When As1 Ba2 Ga1 P1(100) surface (Pmmn, No. 59) (8.6 Å slab) is calculated with DFT (PBEsol), the ionization potential (IP) is 3.69 eV. When a 2D sheet of CuB2C8N8 (copper(II) tetracyanoborate) (C2/m, No. 12) (2L) is calculated with SOGGA, the ionization potential (IP) is 8.84 eV. When a 2D sheet of Al1 Ga1 Se2 is calculated with N12 (remark: doubtful), the ionization potential (IP) is 5.21 eV. When the (100) surface of KPdH (Cmcm) (13.6 Å film) is calculated with DFT-LDA, the ionization potential (IP) is 3.50 eV. We ran WC on the (001) surface of TlI3 (Pnma) (14.4 Å film) and found that its ionization potential (IP) is 5.91 eV. When a sheet of CoAsO4 (C2/m) (4 layers) is calculated with DFT-LDA, the ionization potential (IP) is 7.44 eV. We ran HSE06 hybrid DFT on Ge2 Se2 Sn1 Te1(110) surface (Cmc2_1, No. 36) (17.1 Å slab) and found that its ionization potential (IP) is 4.64 eV. When Ga4 O8 Si1(110) surface (C2/m, No. 12) (8.5 Å slab) is calculated with TM, the ionization potential (IP) is 7.33 eV. When a sheet of PbAt2 (P63mc) (2 layers) is calculated with mBEEF, the ionization potential (IP) is 6.14 eV. When Au1 La1 S2(001) surface (Pmma, No. 51) (11.5 Å slab) is calculated with HISS, the ionization potential (IP) is 5.18 eV. We ran r2SCAN+rVV10 on Ni1 Ru1 Si2 Ta2(11-20) surface (R3m, No. 160) (8.1 Å slab) and found that its ionization potential (IP) is 4.46 eV. When Pb2 S1 Sn1 Te2(11-20) surface (P3m1, No. 156) (4.4 Å slab) is calculated with r2SCAN meta-GGA, the ionization potential (IP) is 4.92 eV. When a thin film exposing the (10-10) face of As2 Li3 Y1 (around 11 Å in thickness, indices relative to the ordered structure's axes) is calculated with optB86b-vdW, the ionization potential (IP) is 3.95 eV. We ran r2SCAN+rVV10+SOC on a (10-11)-oriented surface of CaSnO3 (calcium tin oxide) (R-3, No. 148) (4.5 Å slab) and found that its ionization potential (IP) is 4.83 eV. Measurements on CaSnO3 (Pnma) find an ionisation energy of 8.305 eV (film, 12 nm, in situ UPS). We ran r2SCAN meta-GGA on Ag1 Bi2 Cl1 Se3(010) surface (P2_1/m, No. 11) (6.1 Å slab) and found that its ionization potential (IP) is 5.57 eV. When Cl4 Cs1 H2 Rb1(100) surface (I422, No. 97) (14.3 Å slab) is calculated with DFT-LDA, the ionization potential (IP) is 7.09 eV. We ran DFT-LDA on Cd1 Hg1 S2(11-20) surface (R3m, No. 160) (6.2 Å slab) and found that its ionization potential (IP) is 5.67 eV. When vacancy-ordered double perovskite rubidium hexachlorozirconate(111) surface (11.7 Å slab) is calculated with HSE06 hybrid DFT, the ionization potential (IP) is 7.89 eV. We ran DFT (PBEsol) on As2 Ga3 P1(100) surface (C2, No. 5) (11.8 Å slab) and found that its ionization potential (IP) is 5.02 eV. When a (010)-oriented surface of ZrTiO4 (zirconium titanate) (P2/c, No. 13) (10.2 Å slab) is calculated with PBEsol+U, the ionization potential (IP) is 7.81 eV. We ran r2SCAN+rVV10 on a 2D sheet of Co1 I3 (C2/m, No. 12) (2L) and found that its ionization potential (IP) is 5.74 eV. We ran r2SCAN+rVV10 on a 2D sheet of Br6 Ge1 Pb2 (P-31m, No. 162) (1-layer slab) and found that its ionization potential (IP) is 6.93 eV. When Cl5 Cs2 Tl3(100) surface (C2/m, No. 12) (6.7 Å slab) is calculated with r2SCAN meta-GGA, the ionization potential (IP) is 5.41 eV. When the (110) surface of wolframite-type FeMoO4 (P2/c) (3.6 Å film) is calculated with HSE06 hybrid DFT, the ionization potential (IP) is 6.66 eV. When a sheet of NiCl2 (P63mc) (1 layer) is calculated with MS2, the ionization potential (IP) is 7.09 eV. We ran optB86b-vdW on a 2D sheet of S3 Te1 W2 (Cm, No. 8) (1-layer slab) (remark: doubtful) and found that its ionization potential (IP) is 5.99 eV. We ran r2SCAN meta-GGA on Be1 S2 Zn1(010) surface (Pmc2_1, No. 26) (12.5 Å slab) and found that its ionization potential (IP) is 6.26 eV. We ran DFT (PBEsol) on Be1 S3 Te2 Zn4(11-20) surface (R3m, No. 160) (7.9 Å slab) and found that its ionization potential (IP) is 5.39 eV. We ran DFT-LDA on Al3 O6 Y1(100) surface (C2/c, No. 15) (9.6 Å slab) and found that its ionization potential (IP) is 5.29 eV. When the (100) surface of Mg2CdZnSe4 (I-42m) (11.8 Å film) is calculated with HSE06 hybrid DFT, the ionization potential (IP) is 6.65 eV. When a sheet of LiAlP2S6 (C2/c) (2 layers) is calculated with HSEsol, the ionization potential (IP) is 7.11 eV. We ran r2SCAN+SOC on the (001) surface of BiGaO3 (Pcca) (19.8 Å film) and found that its ionization potential (IP) is 5.13 eV.